First-principles data

At the DFT-PBE level, Cd4Hg4TeS3Se4 [R3m] shows an enthalpy of formation of -0.4 eV per atom.

According to DFT-PBE, WC-type molybdenum monocarbide has an enthalpy of formation of -0.2 eV per atom. When MoC (P-6m2) is measured, the formation enthalpy is -8.4 kJ/mol (simple hexagonal, 298 K).

At the DFT (LDA) level, a 2D slab of As4 S3 Se3 [Cm] (1 layer) (remark: doubtful: it includes the strain energy of another functional's geometry) shows an enthalpy of formation of -0.1 eV per atom.

According to DFT (LDA), Ge1 Li1 O5 Ta1 [C2/c] (remark: doubtful: it includes the strain energy of another functional's geometry) has an enthalpy of formation of -2.6 eV per atom.

According to PET-OMat-S (machine-learned potential), Co1 Ge1 Ni1 Si1 [Pmm2] (remark: doubtful: it relaxed to a cell whose proportions differ from the given one's by over 8%) has an enthalpy of formation of -0.3 eV per atom.

At the DFT-PBEsol level, C6 Ge5 Sn1 [P31m] shows an enthalpy of formation of 0.4 eV per atom.

At the PBE+D3(BJ) level, HfPt2Se6 [C2/m] shows an enthalpy of formation of -0.6 eV per atom.

At the DFT-PBE level, HfTiO4 [P-421m] shows an enthalpy of formation of -3.3 eV per atom. Experiment gives HfTiO4 (orthorhombic alpha-PbO2 type, disordered, Pbcn) a formation enthalpy of -2034 kJ/mol (powder, 298 K, oxide-melt solution calorimetry with tabulated oxide enthalpies).

According to PET-MAD-S 1.6 (machine-learned potential), Cd3 Se2 Te1 [P6₃mc] has an enthalpy of formation of -0.7 eV per atom.

According to DFT-PBEsol, Au1 Cu1 Sn2 [P3̄m1] has an enthalpy of formation of -0.2 eV per atom.

According to DFT-PBEsol, Al1 Ga4 N8 Sc1 Y2 [C2/m] has an enthalpy of formation of -0.9 eV per atom.

According to DFT (LDA), As1 Bi1 O6 Rb2 [Fm3̄m] has an enthalpy of formation of -1.2 eV per atom.

According to PBE+D3, ilmenite cadmium metastannate [R3̄] (remark: doubtful: it includes the strain energy of another functional's geometry) has an enthalpy of formation of -1.4 eV per atom.

At the DFT (LDA) level, Ge1 O4 Ti1 [Cmmm] (remark: doubtful: it includes the strain energy of another functional's geometry) shows an enthalpy of formation of -2.7 eV per atom.

According to WC, HgSb2O6 [P-31m] (remark: doubtful: it includes the strain energy of another functional's geometry) has an enthalpy of formation of -1.2 eV per atom.

At the rVV10 level, Nb1 Sc1 Si2 [Pmn2₁] (remark: doubtful: it includes the strain energy of another functional's geometry) shows an enthalpy of formation of -0.6 eV per atom.

At the PET-MAD-S 1.6 (machine-learned potential) level, HfTiS6 [Pm] (remark: doubtful: it includes the strain energy of another functional's geometry) shows an enthalpy of formation of -1.3 eV per atom.

At the PET-MAD-S 1.6+D3(BJ) (machine-learned potential) level, Ge6 Mo1 W2 [C222] shows an enthalpy of formation of 0.0 eV per atom.

At the AM05 level, Hf4 Ir1 Si8 Ti3 [Pm] (remark: doubtful: it includes the strain energy of another functional's geometry) shows an enthalpy of formation of -0.8 eV per atom.

According to PET-OMat-S (machine-learned potential), Zr4Nb2C3N3 [Pm] has an enthalpy of formation of -1.3 eV per atom.

At the MS2 level, Rb2CdI2Cl2 [I4/mmm] shows an enthalpy of formation of -1.5 eV per atom.

At the DFT (LDA) level, In4AsSb2P [Pm] shows an enthalpy of formation of -0.1 eV per atom.

At the SevenNet-l3i5+D3(BJ) (machine-learned potential) level, Sc₂O₃ (scandium oxide) [R3m] shows an enthalpy of formation of -3.5 eV per atom. As measured, Sc2O3 (Ia-3) has a formation enthalpy of -1908 kJ/mol (298 K, Kubaschewski thermochemical tables).

According to rev-vdW-DF2, Mo1 Se1 Te1 [Pm] has an enthalpy of formation of -0.4 eV per atom.

At the DFT-PBE level, In6SbAs4P [Cm] (remark: doubtful: it includes the strain energy of another functional's geometry) shows an enthalpy of formation of -0.2 eV per atom.

According to optB88-vdW, Ge2 N4 Sn1 [I4̄2d] has an enthalpy of formation of 0.0 eV per atom.

According to DFT-PBE, Ge1 O8 Si1 Sn2 [Cmm2] (remark: doubtful: it includes the strain energy of another functional's geometry) has an enthalpy of formation of -1.8 eV per atom.

At the DFT-PBEsol level, Ga3 In2 N6 Sc1 [Pm] shows an enthalpy of formation of -0.3 eV per atom.

According to RPBE, ilmenite-type magnesium metagermanate (remark: doubtful: it includes the strain energy of another functional's geometry) has an enthalpy of formation of -1.9 eV per atom. Measurements on MgGeO3 (phase not stated) find a formation enthalpy of -1208.3 kJ/mol (298 K).

According to MACE-MPA-0 (machine-learned potential), CoCuAl [I4mm] has an enthalpy of formation of -0.2 eV per atom.

According to DFT (r2SCAN), Cd1 Hg3 Mg1 Te6 Zn1 [P1] (remark: doubtful: it includes the strain energy of another functional's geometry) has an enthalpy of formation of -0.4 eV per atom.

At the PBEsol+D3(BJ) level, S1 Se2 Zn3 [P3m1] (remark: doubtful: it includes the strain energy of another functional's geometry) shows an enthalpy of formation of -0.6 eV per atom.